DFT results

Compound, Space group, Case, Theory, Result, experimental value
BaZnSi, P63/mmc, -, r2SCAN+rVV10, net magnetization 0.0 μB per atom, -
B4H4S6, P1, -, r2SCAN+D4, formation enthalpy -0.3 eV per atom, -
LuOBr (lutetium oxybromide), Pnma, -, r2SCAN+rVV10, net magnetization 0.0 μB per atom, -
TaIr2B2, Cc, -, DFT-PBE, mass density 16.71 g/cm³; signed distance to the hull of all other phases (positive above) 20 meV/atom; cohesion energy 7.56 eV per atom; electronic DOS g(E_F) 0.37 per eV per atom, -
Ni2TaTe2, Pnma, -, DFT-PBE, volume per atom 22 Å³ per atom, volume = 19.68 Å³/atom (diffraction)
Na3LaAl2P4, P2/c, -, DFT (r2SCAN), volume per atom 22 Å³ per atom, -
Cs5Co2O6Br2, Pm, -, r2SCAN+U+rVV10, mass density 4.22 g/cm³, -
Cs2CN2, C2/m, -, DFT-PBE, mass density 4.02 g/cm³; signed distance to the hull of all other phases (positive above) 21 meV/atom; cohesion energy 4.39 eV per atom, -
rhombohedral arsenic tritelluride, -, -, r2SCAN+D4, mass density 6.20 g/cm³; signed distance to the hull of all other phases (positive above) 19 meV/atom, "As2Te3 (monoclinic, C2/m): density = 6.25 g/cm³"
Co3Ga, Fm-3m, -, DFT (r2SCAN), mass density 8.96 g/cm³; signed distance to the hull of all other phases (positive above) 11 meV/atom; cohesion energy 4.34 eV per atom; electronic DOS g(E_F) 0.76 per eV per atom, -
CoFeVO4, Imma, -, hybrid DFT (HSE06), HSE06 band gap 2.15 eV, -
NiFe2O2F4, P4_2/mnm, -, r2SCAN+U, mass density 4.64 g/cm³; signed distance to the hull of all other phases (positive above) 56 meV/atom, -
Li7Zn13, R3, non-spin-polarized, DFT (r2SCAN), volume per atom 14 Å³ per atom, -
TlMgCl3 (thallium magnesium chloride), C2/c, non-spin-polarized, r2SCAN+rVV10, mass density 4.46 g/cm³; cohesion energy 3.45 eV per atom, -
zircon-type europium orthovanadate, -, -, r2SCAN+rVV10, theoretical E_gap 0.5 eV, -
RhVO4 (rhodium vanadate), I4_1md, -, DFT (r2SCAN), mass density 5.96 g/cm³; cohesion energy 5.41 eV per atom, -